crystal  symmetry  method  volume [Å³/atom]  experiment
Ba$_{2}$Ni$_{2}$CuN$_{2}$  Cmce, #64  r2SCAN  19.7  -
HfZr$_{3}$Si$_{2}$  Fmm2, #42  r2SCAN  19.2  -
CH4CsN3  Pnma  r²SCAN+rVV10  10.9  -
AgScTe$_{2}$  R3m, #160  r²SCAN+rVV10  28.8  -
Rb$_{2}$VSe$_{2}$S  C2/m, #12  r²SCAN+rVV10  31.8  -
Hf6MnGe2  P-62m  r2SCAN  19.3  -
Y2Co3Ru  P63/mmc  r2SCAN  16.1  -
RbAlSe$_{2}$  Fddd, #70  r²SCAN+rVV10  30.8  -
Ti$_{2}$PTe$_{2}$  R-3m, #166  r²SCAN+rVV10  22.1  -
Ag$_{2}$Cu$_{2}$O$_{3}$  I4$_{1}$/amd, #141  r2SCAN  13.2  volume = 13.22 Å³/atom (diffraction)
Os(NH$_{3}$)$_{4}$(NO)Cl$_{3}$  I4mm, #107  r²SCAN+rVV10  10.2  volume = 10.47 Å³/atom (diffraction)
Na$_{2}$Cu$_{2}$MgSe$_{4}$  C2/m, #12  r2SCAN  20.6  -
C32H16Cl2GeN8  P-1  r²SCAN+rVV10  10.6  -
ZnGa$_{4}$Al$_{2}$  P2$_{1}$/m, #11  r2SCAN  17.6  -
ZrNb$_{2}$Al$_{2}$  P4/mbm, #127  r2SCAN  18.1  -
Ga3Bi2  R-3c  r²SCAN+rVV10  26.5  -